AuIn2 (space group Fm-3m) by PBEsol+D3 => lowest optical phonon at the zone centre (negative if imaginary) 124.1 cm⁻¹
MnS₂ (space group No. 166) by LDA => density of states within about 0.4 eV of the Fermi level 0.524 states/eV per atom, spin polarisation near the Fermi level -27.99 %, largest spin moment on one atom 2.726 μB [lab value: MnS2 (pyrite, Pa-3): ordered moment 5 μB (for Mn)]
LaLuY₂O₆ (space group No. 6) by r²SCAN => mean electronic relative permittivity 4.242, long-wavelength refractive index (mean over directions) 2.060
Hg₃BeSe₂Te₂ (space group No. 25) by r²SCAN => lowest optical phonon at the zone centre (negative if imaginary) 14.06 cm⁻¹
L12 Pt₃Al, -2.25% uniaxial deformation along [111] by r²SCAN+SOC => volume 14.6 Å³ per atom
AlN (space group No. 194) by HSE (remark: doubtful: it includes the strain energy of another functional's geometry) => energy relative to the wurtzite structure 329.6 meV/atom
PdPbF₆ (space group No. 148), -1% (0001) biaxial strain by HSE (remark: doubtful: it relaxed to a cell whose proportions differ from the given one's by over 8%) => volume 18.0 Å³ per atom
Cs₂SeI₄ (space group No. 139) by r²SCAN => volume 52.8 Å³ per atom
LT-TiPtGe, -0.8% (001) biaxial strain by mBEEF => volume 17.1 Å³ per atom
SrLa2PbO6 (space group R-3) by r²SCAN+rVV10 => mean electron effective mass 0.64 electron masses
BN (space group F-43m), -0.5% biaxial strain in the (111) plane by BLYP+D3(BJ) => theoretical smallest direct gap 8.848 eV [lab value: BN (hexagonal (layered), P63/mmc): smallest direct gap 6.42 eV (film, 300 K, photocurrent excitation spectroscopy)]
InGa₂AlAs₂P₂ (space group No. 3) by r²SCAN => mean electronic relative permittivity 9.785, long-wavelength refractive index (mean over directions) 3.128
In₃Ga₂AlAs₆ (space group No. 156) by PET-MAD-S 1.6 (machine-learned potential) => bulk modulus 61 GPa
Ti₂Au₃ (space group No. 12) by GGA-PBEsol => lowest optical phonon at the zone centre (negative if imaginary) 89.74 cm⁻¹
AlIn₃Ga₂As₂P₄ (space group No. 5) by HSE => volume 23.8 Å³ per atom
SrIrGe2 (space group R-3m), +0.75% biaxial strain in the (0001) plane by GGA-PBEsol => volume 20.8 Å³ per atom